Pb3SeTe2 (space group #71), +2% (001) biaxial strain, out-of-plane dimension fixed | HSE | calculated band gap: 1.0 eV
diindium trisulfide (space group #167) | r²SCAN (remark: without LO-TO splitting) | highest zone-center phonon frequency: 341 cm-1; vs experiment: In2S3 (tetragonal defect spinel, I41/amd): highest zone-centre phonon 367 cm⁻¹ (Raman scattering)
hcp nickel | CHGNet 0.3.0 (machine-learned potential) | volume: 11 Å³/atom; vs experiment: Ni (Fm-3m): volume 10.94 Å³/atom (diffraction)
Ce2O2Se (space group P-3m1), on the lattice of Yb2O2Se | GGA-PBEsol | mean distance to the nearest neighbour: 2.377 Å | mean distance from the Ce site to its 4 nearest neighbours: 2.271 Å
Zn4Se2STe (space group #6) | r2SCAN+rVV10 | density: 5.223 g/cm³ | mean distance to the nearest neighbour: 2.474 Å | lattice constant a: 5.503 Å | lattice constant b: 4.095 Å | lattice constant c: 8.170 Å | β of the conventional cell: 90.61 °
SrAgBr6 (space group #2) | rev-vdW-DF2 | density of states within about 0.4 eV of the Fermi level: 0.328 states/eV per atom
LaHgS2 (space group #51) | r²SCAN (remark: without LO-TO splitting) | highest zone-center phonon frequency: 222 cm-1
In2GaP3 (space group #119), -2.25% (001) biaxial strain, out-of-plane dimension fixed | mBEEF | energy relative to the unstrained cell: 12.40 meV/atom | mean in-plane stress, positive in tension: -4.051 GPa
Y3Au2 (space group #65), cell parameters taken from Y3Cu2 | r²SCAN | mean distance to the nearest neighbour: 2.846 Å | mean distance from the Au site to its 9 nearest neighbours: 2.931 Å
PtAg3 (space group #221), uniaxial [001] strain of +2%, laterally clamped | WC | density of states within about 0.2 eV of the Fermi level: 0.329 states/eV per atom | mean Fermi velocity: 8.686 10⁵ m/s | energy relative to the unstrained cell: 3.337 meV/atom | uniaxial stress, positive in tension: 3.430 GPa
HfIr3 (space group #221) | MS-PBEl | density of states within about 0.4 eV of the Fermi level: 0.698 states/eV per atom
YRhC2 (space group Amm2), +2% uniaxial strain along [010] | HSE | calculated band gap: 0.0 eV